Calculated properties

When C52H46O4 (#2) is calculated with sX-LDA, the calculated smallest valence-to-conduction band gap at the same k-point is 2.313 eV. When MgSiO3 post-perovskite is calculated with GGA-PBEsol, the mean atomic volume is 8 A^3/atom. In experiments on MgSiO3 (Pbca), the volume is 10.42 Å³/atom (diffraction). When S8O (Pca21) (at 8 GPa) is calculated with r2SCAN+D3(BJ), the longest S bond length in the first coordination shell is 2.177 Å and the volumetric change is -23.91 %. We ran GGA-PBEsol on Hf3Si2GeN8 (#8) (under 10 GPa pressure) (remark: doubtful) and found that its hole effective mass (harmonic mean over directions) is 0.794 m₀.